OsSe2 (osmium diselenide) (P4_2/mnm) was studied in DFT-PBEsol, where its cell volume per atom equals 20.1 Å3/atom. In the lab, OsSe2 (Pa-3) shows a volume of 17.52 Å³/atom (diffraction).
Mg2SiO4 (magnesium orthosilicate) (Fd-3m) (+1.6% (001) biaxial strain) was studied in DFT-PBEsol, where its cell volume per atom equals 9.6 Å3/atom. As measured, unstrained Mg2SiO4 (Fd-3m) has a volume of 9.36 Å³/atom (diffraction).
Within PBE+D3(BJ), CaF2 (Fm-3m) (-1% biaxial strain in the (001) plane) is found to have a cell volume per atom of 13.5 Å3/atom. Experiment gives unstrained CaF2 (Fm-3m) a volume of 13.59 Å³/atom (298 K, diffraction).
YBi2O4Cl (P4/mmm) was studied in DFT-PBEsol, where its cell volume per atom equals 16.3 Å3/atom. Experiment gives it a volume of 16.46 Å³/atom (diffraction).